Formula; Space group; Method; Remark; Formation energy from the elements [eV/atom]; expt.
La2Cl3I3; P-6; GGA-PBEsol; -; -2.13; -
NbPt2S2Se4; P3m1; vdW-DF-cx; -; -0.62; -
ordered CsAgZn0.5Hg0.5Se2; C222; HSE06 hybrid DFT; -; -0.73; -
Hf3VC4; I4/mmm; r2SCAN meta-GGA; -; -0.89; -
lead metavanadate; C222; WC; doubtful: it includes the strain energy of another functional's geometry; -2.08; PbV2O6 (Pnma): formation enthalpy = -1842 kJ/mol (room-temperature solution calorimetry)
CsRbAuF6; Cm; r2SCAN meta-GGA; -; -2.04; -
K2NaLuF6; I4/m; SevenNet-l3i5 (machine-learned potential); -; -3.42; -
YTiIrZn; F-43m; r2SCAN-L; -; -0.45; -